Simulation summary

Compound	Symmetry	Case	Method	Remark	Result	experimental value
germanium ditelluride (GeTe2)	No. 122	(110) slab, t_film = 10.3 Å	HSE06 hybrid DFT	-	calculated bandgap 0.8 eV	GeTe2 (phase not stated): optical gap 0.81 eV (film, annealed at 120 °C, partly crystallised, Tauc plot)
CsK2OCl	P4/mbm	-	DFT (PBEsol)	doubtful	ε(0) 18	-
MgY3O	No. 166	calcium substituting for magnesium (CaMg), 1/7 substitution	HSE06 hybrid DFT	-	substitutional energy 2.0 eV	-
Ga7AlSe6S2	No. 156	neutral vacant gallium site (VGa) (site 4 of 7), simulation box of 48 atoms	r²SCAN+D3(BJ)	-	average outward relaxation of the first-neighbor shell around the defect -0.613 Å; maximum atomic displacement in the host lattice 1.194 Å	-
Ta4Mo3	No. 12	-	r2SCAN meta-GGA	-	separation of the closest pair of atoms 2.729 Å	-
PtCoO2	No. 166	niobium substituting for platinum (NbPt), 1/7 substitution	r2SCAN meta-GGA	-	mean density of states in a window of roughly ±0.4 eV centred on E_F 0.419 states/eV per atom	-
Nb3TeI7	P3m1	sheet, 1 layer	HSE12s	doubtful	electron affinity (EA) 3.9 eV	-
SnPtO4	Cmmm	(010) surface, 6.6 Å film	r²SCAN+D3(BJ)-ATM	doubtful	WF 6.4 eV	-
YbPb	P4/mmm	(110) surface, 12.5 Å film	r2SCAN meta-GGA	-	E_surf 0.6 J/m²	-
TlHfS2F(010) slab	No. 11	t_film = 3.6 Å	r2SCAN meta-GGA	-	electron affinity (EA) 4.0 eV	-
Cs3Ag2Cl3Br2	No. 69	tellurium substituting for chlorine (TeCl) (next to 6 Cs), 1/9 substitution	vdW-DF2	doubtful: the result may have an error that comes from the set-up or the analysis	highest spin magnetic moment among all atomic sites 0.130 Bohr magnetons	-
Ru2Pt2NiAl5	No. 123	-	optPBE-vdW	doubtful	mean density of states in a window of roughly ±0.2 eV centred on E_F 0.404 states/eV per atom	-
monoclinic indium digermanate	-	silicon substituting for germanium (SiGe), 1/6 substitution	SevenNet-0 (machine-learned potential)	-	substitutional energy -3.3 eV	-
TaNi3(0001) slab	No. 194	t_film = 8.5 Å	optB86b-vdW	-	calculated bandgap 0.0 eV	-
PdNiP(100) slab	No. 129	t_film = 3.6 Å	PBEsol+DMFT	-	largest screened d-shell local moment in the paramagnetic phase 0.067 Bohr magnetons; largest instantaneous d-electron local moment 0.997 Bohr magnetons; effective mass enhancement 1.209	-
LaRh3Ga2	P6/mmm	Hg substituting for Ga, 16.7% Hg	PBEsol+DMFT	-	largest screened d-shell local moment in the paramagnetic phase 0.048 Bohr magnetons; largest instantaneous d-electron local moment 1.188 Bohr magnetons	-
TiNbMoAl(110) slab	No. 99	t_film = 4.6 Å	DFT (PBEsol)	-	WF 4.8 eV	-
BaCuCoF6	No. 5	-	DFT (PBEsol)	-	compression modulus 61 GPa	-
GaAl2P2Sb	No. 119	-	r²SCAN+SOC	-	formation energy -0.4 eV atom⁻¹	-
BaMgAu(101) slab	No. 129	t_film = 4.0 Å	WC	doubtful: it includes the strain energy of another functional's geometry	E_surf 0.7 J/m²	-
V7Co(100) slab	No. 139	t_film = 8.2 Å	HSE06 hybrid DFT	doubtful: it includes the strain energy of another functional's geometry	E_surf 2.9 J/m²	-
Hf2SSe3	-	Te substituting for Se (site 1 of 3) in a sheet, 1 in 18	HLE17	-	electron affinity (EA) 6.2 eV	-
β-cobaltous sulfate	-	neutral vacant sulfur site (VS), 48-atom supercell, elemental reference states	DFT (PBEsol)	not the ground state	E_f 6.2 eV	-
Nb2Ni9Cu	No. 123	cobalt substituting for copper (CoCu), 1/4 substitution	DFT (PBEsol)	-	substitutional energy 0.5 eV	-
ordered Ge0.8Si0.2	No. 141	-	HSE06 hybrid DFT	-	calculated smallest valence-to-conduction band gap at the same k-point 0.941 eV	Ge0.8Si0.2 (hexagonal (lonsdaleite, 2H) random alloy, P63/mmc): band gap 0.57 eV (nanostructure, 4 K, photoluminescence)
Sr2Ga2TaNbO10	No. 2	-	DFT (PBEsol)	-	formation energy -2.7 eV atom⁻¹	-
MnVP2O8F2	No. 2	neutral vacant oxygen site (Va_O) (site 2 of 4), simulation box of 28 atoms	r²SCAN+rVV10	-	net spin magnetic moment per cell 10 Bohr magnetons; highest spin magnetic moment among all atomic sites 3.413 Bohr magnetons	-
Hf2RuAl3	No. 166	neutral aluminum-on-hafnium antisite (AlHf), simulation box of 24 atoms	MN15-L	-	mean density of states in a window of roughly ±0.4 eV centred on E_F 0.670 states/eV per atom	-
ScHf3Pt2	-	(110) thin film, ~8 Å thick, indexed on the ordered crystal's axes, outermost Sc replaced by Ti	r2SCAN meta-GGA	-	mean density of states in a window of roughly ±0.2 eV centred on E_F 0.753 states/eV per atom; spin polarisation in the vicinity of the Fermi level 5.42 %; highest spin magnetic moment among all atomic sites 0.935 Bohr magnetons	-
LiLa2MoO6	P21/c	neutral O vacancy (site 3 of 3), 40-atom cell	DFT (PBEsol)	-	calculated largest eigenvalue gap in the neighborhood of the Fermi level 2.018 eV; calculated occupied-unoccupied gap 0.000 eV	-
Pd7Cu2	No. 162	-	TASK	-	mean density of states in a window of roughly ±0.4 eV centred on E_F 1.219 states/eV per atom	-
Mg3Y2Sc	No. 123	-	OFR2	-	mean density of states in a window of roughly ±0.2 eV centred on E_F 1.202 states/eV per atom	-